Compound; Symmetry; System; observed; Theory; Remark; Total magnetic moment per atom [μB per atom]
CuAs2O6; P-1; -0.8% uniaxial strain along [010]; -; rev-vdW-DF2; -; 0.11
MnPt₃O₈; R3̄m; -; -; vdW-DF-C09; -; 0.25
Co2Fe3Sn3; Pmmm; -; -; mBEEF; -; 1.05
TaCo₇; Fm3̄m; -; -; OFR2; -; 1.14
Cu₂Ti₃O₈; C2/m; -; -; DFT (PBEsol); -; 0.15
MnNiV₂O₇; C2; -; -; r2SCAN meta-GGA; not the ground state; 0.64
PuAl₃; Pm3̄m; -; -; PBEsol+SOC; not the ground state; 1.19
Ta2MoO6; P-31m; -; -; DFT (PBEsol); -; 0.27
Hf₂VS₅Te; P3m1; -; -; r2SCAN meta-GGA; -; 0.13
SrAu3Ni2; P6/mmm; -; -; AM05; -; 0.03
RbMnBiCl₆; P312; at the lattice parameters of CsMnBiCl₆; -; r2SCAN meta-GGA; -; 0.56
VSe; P6₃/mmc; -; -; LDA (VWN); not the ground state; 1.20
Fe₂Ni₇; P6̄2m; under biaxial strain of -2.4% in the (101̄0) plane; -; DFT (PBEsol); -; 1.03
YMnFeSi₂; F222; ordered variant in F222; -; DFT (PBEsol); -; 0.50
Ca₂MnI₆; P3̄1m; under 1 GPa; -; rev-vdW-DF2; -; 0.56
CeIrAl4Ge2; P4/mmm; -; -; DFT (PBEsol); -; 0.07
L12 Fe3Pt; Pm-3m; +1% biaxial strain in the (111) plane; unstrained Fe3Pt (Cu3Au (L1_2) type, ordered, Pm-3m): saturation moment per atom 2.2 μB (extrapolated to 0 K, magnetization); DFT (PBEsol); -; 2.11
SnB₂MoO₆; R3̄; -; -; OFR2; -; 0.20
RuNb₃CrN₅; Imm2; -; -; r2SCAN meta-GGA; -; 0.34
Mn₆CN₂; P3̄1m; under 15 GPa; -; SOGGA; -; 1.01
Eu₄Sb₂O; I4/mmm; under biaxial strain of +2.4% in the (001) plane; -; DFT (PBEsol); -; 4.00
Na₂BiFeO₄; P2/m; at the lattice parameters of Na₂TlFeO₄; -; r2SCAN meta-GGA; -; 0.00
RbCrS₂O₈; P3̄; -; saturation moment per atom 0.25 μB (powder, 1.8 K, magnetisation against field); vdW-DF2; -; 0.25
Fe₂Co₇Pd₃; Cm; -; -; DFT (PBEsol); -; 1.51